First-principles data

Q: What does PBEsol give for zirconium gold antimonide (ZrAu$_{5}$Sb) (space group P4/mmm)?
A: The volume is 20 Å³/atom.

Task: estimate the PBEsol result for strontium indium rhodium oxide (Sr$_{2}$InRh$_{3}$O$_{8}$) (space group R3m).
Answer: volume 14 Å³/atom

Q: What does r2SCAN-L give for half-Heusler MgPtSb?
A: The volume is 21 Å³/atom.

Task: estimate the HSE06 result for Pt (space group I4/mmm).
Answer: volume 15 Å³/atom
In experiments on Pt (Fm-3m), the volume is 15.09 Å³/atom (diffraction).